DFT results

LDA gives layered hexagonal (held flat) Al0.67Sc0.33N with B on 16.7% of the cation sites (clamped to the wurtzite phase's (0001) plane at 0% biaxial strain, one quasi-random Al24Sc16B8N48 cell) (remark: not checked against measurements) an a-axis length of 3.199 angstrom and a lattice constant c of 4.614 angstrom.

r²SCAN+rVV10 predicts that Gd-doped layered hexagonal Al0.75Sc0.25N (16.7% of cation sites, layers held flat) (0 GPa, Al28Sc12Gd8N48 quasirandom supercell, single configuration) (remark: not checked against measurements) has an a-axis length of 3.516 angstrom and a lattice constant c of 4.478 angstrom.

PBEsol gives Yb-doped layered hexagonal GaN (4.17% of cation sites, layers held flat) (0 GPa, Ga46Yb2N48 quasirandom supercell, single configuration) (remark: not checked against measurements) an a-axis length of 3.335 angstrom and a lattice constant c of 4.709 angstrom.

PBEsol gives LiRhAl2 (space group Fm-3m, #225) a unit cell dimension a of 5.9811 angstrom. Experiment gives it a = 5.977 Å (diffraction).

r²SCAN+rVV10 gives rutile-phase TiO2 with 1 substitutional Sn on the Ti sublattice per 8-formula-unit supercell (stress-free, space group C2/m, the ideal rutile cell's axes a ≤ b) (remark: not checked against measurements) a unit-cell dimension a of 4.610 angstrom, a b-axis lattice constant of 4.610 angstrom, a lattice parameter c of 2.983 angstrom, a volume per f.u. of 31.69 Å³ and a maximum lattice angle deviation from 90° of 0.1 deg.

r²SCAN predicts that Ca3Ni7B2 (space group R-3m, #166) has an a_hex of 5.101 angstrom and a c-axis length of the hexagonal unit cell of 21.094 angstrom.

r²SCAN+rVV10 predicts that perovskite SrTiO3 with 7 Sn for Ti in 8 formula units (one quasi-random cell, stress-free, space group P-1, pseudocubic axes a ≤ b ≤ c) (remark: not checked against measurements) has a unit-cell dimension a of 4.016 angstrom, a b-axis lattice constant of 4.021 angstrom, a lattice parameter c of 4.022 angstrom, a volume per f.u. of 64.95 Å³, a mean octahedron–anion–octahedron bond angle of 159.8 deg and a maximum lattice angle deviation from 90° of 0.1 deg.

r²SCAN+rVV10 predicts that wurtzite AlN with 8.33% Y on the cation sublattice ((0001) film, 0% biaxial strain, one Al44Y4N48 SQS) (remark: not checked against measurements) has an a-axis length of 3.166 angstrom and a lattice constant c of 5.020 angstrom.

r²SCAN gives sphalerite-type GaN with Sc occupying 37.5% of the cation sublattice (0 GPa, Ga30Sc18N48 quasirandom supercell, single configuration) an a-axis length of 4.640 angstrom.

LDA gives layered hexagonal (held flat) GaN with Y on 25% of the cation sites (stress-free, one quasi-random Ga36Y12N48 cell) (remark: not checked against measurements) an a-axis length of 3.455 angstrom and a lattice constant c of 4.695 angstrom.

r²SCAN predicts that Sc-doped layered hexagonal AlN (50% of cation sites, layers held flat) (in-plane lattice fixed to that of wurtzite (0001) at 0% biaxial strain, one Al24Sc24N48 special quasirandom structure) (remark: not checked against measurements) has an a-axis length of 3.377 angstrom and a lattice constant c of 4.484 angstrom.

r²SCAN+rVV10 gives polar Pca2₁ HfO2 containing Sr on 3.12% of cation sites together with compensating O-site vacancies on 1.56% of O sites ((111) film, -2% biaxial strain, one Hf31SrO63 SQS) (remark: not checked against measurements) an a-axis length of 5.198 angstrom, a b lattice parameter of 4.986 angstrom and a lattice constant c of 5.031 angstrom.

HSE06 predicts that AlN (wurtzite), In content 16.7% of all cation sites, adjacent basal planes filled in turn by In (fully relaxed Al40In8N48 supercell) (remark: not checked against measurements) has an a-axis length of 3.171 angstrom and a lattice constant c of 5.122 angstrom.

r²SCAN+rVV10 predicts that cubic zinc-blende GaN with 4.17% of the cations substituted by Mg and 4.17% by Ti (0 GPa, Ga44Mg2Ti2N48 quasirandom supercell, single configuration) (remark: not checked against measurements) has an a-axis length of 4.502 angstrom.

LDA gives polar o-phase HfO2 with Zr on 75% of cation sites, the dopants occupying neighbouring cation planes one after another, perpendicular to the Pca2_1 c axis (fully relaxed Zr24Hf8O64 supercell) an a-axis length of 5.206 angstrom, a b lattice parameter of 5.006 angstrom and a lattice constant c of 5.022 angstrom.

r²SCAN predicts that Y-doped layered hexagonal AlN (16.7% of cation sites, layers held flat) (in-plane lattice fixed to that of wurtzite (0001) at +3% biaxial strain, one Al40Y8N48 special quasirandom structure) (remark: not checked against measurements) has an a-axis length of 3.325 angstrom and a lattice constant c of 4.497 angstrom.

LDA predicts that perovskite SrTiO3 with 1 Sr replaced by La and 1 Ti by Al in a supercell of 8 formula units (P1, one SQS, σ_ij = 0, pseudocubic frame with a ≤ b ≤ c) (remark: not checked against measurements) has a unit-cell dimension a of 3.837 angstrom, a b-axis lattice constant of 3.843 angstrom, a lattice parameter c of 3.843 angstrom, a volume per f.u. of 56.66 Å³, a mean octahedron–anion–octahedron bond angle of 169.4 deg and a maximum lattice angle deviation from 90° of 0.2 deg.

LDA gives TiO2 (structure type: anatase) (epitaxial (101) film at -3% misfit strain, C2/m symmetry, axes referred to the undistorted anatase cell) (remark: not checked against measurements) a unit-cell dimension a of 3.801 angstrom, a b-axis lattice constant of 3.630 angstrom, a lattice parameter c of 9.377 angstrom, a volume per f.u. of 32.27 Å³ and a maximum lattice angle deviation from 90° of 4.0 deg.

PBEsol predicts that Zn and Hf co-doped wurtzite AlN (16.7% and 16.7% of cation sites, respectively) ((0001) film, -1% biaxial strain, one Al32Zn8Hf8N48 SQS) (remark: not checked against measurements) has an a-axis length of 3.187 angstrom and a lattice constant c of 5.103 angstrom.

HSE06 predicts that polar Pca2₁ HfO2 containing Y on 6.25% of cation sites together with compensating O-site vacancies on 1.56% of O sites (0 GPa, Hf30Y2O63 quasirandom supercell, single configuration) (remark: not checked against measurements) has an a-axis length of 5.258 angstrom, a b lattice parameter of 5.050 angstrom and a lattice constant c of 5.090 angstrom.

PBEsol gives anatase TiO2:In (2 In replacing Ti, 1 O vacancy, 16-formula-unit cell) (zero-stress geometry in Pm, lowest-energy atomic arrangement found, directions of the perfect anatase cell, taking a ≤ b) (remark: not checked against measurements) a unit-cell dimension a of 3.772 angstrom, a b-axis lattice constant of 3.784 angstrom, a lattice parameter c of 9.880 angstrom, a volume per f.u. of 35.25 Å³ and a maximum lattice angle deviation from 90° of 0.1 deg.

r²SCAN predicts that polar orthorhombic (Pca21) HfO2 with Ti on 6.25% of the cation sites ((001) film at -2% biaxial strain, one quasi-random Hf30Ti2O64 cell) (remark: not checked against measurements) has an a-axis length of 5.137 angstrom, a b lattice parameter of 4.911 angstrom and a lattice constant c of 5.107 angstrom.

HSE06 predicts that polar o-ZrO2 co-doped on the cation sublattice with Gd (12.5%) and Nb (12.5%) (0 GPa, Zr24Gd4Nb4O64 quasirandom supercell, single configuration) (remark: not checked against measurements; the polar phase is strongly distorted) has an a-axis length of 5.357 angstrom, a b lattice parameter of 5.093 angstrom and a lattice constant c of 5.134 angstrom.

r²SCAN+rVV10 gives rutile TiO2 with 2 Ti replaced by Ga and 1 oxygen vacancy in a supercell of 8 formula units (lowest-energy arrangement considered, (101) film with in-plane lattice parameters fixed to those of RuO2, SG P1, axes as in ideal rutile) (remark: not checked against measurements; for one orientation of the dopants) a unit-cell dimension a of 4.600 angstrom, a b-axis lattice constant of 4.467 angstrom, a lattice parameter c of 2.988 angstrom, a volume per f.u. of 30.67 Å³ and a maximum lattice angle deviation from 90° of 1.7 deg.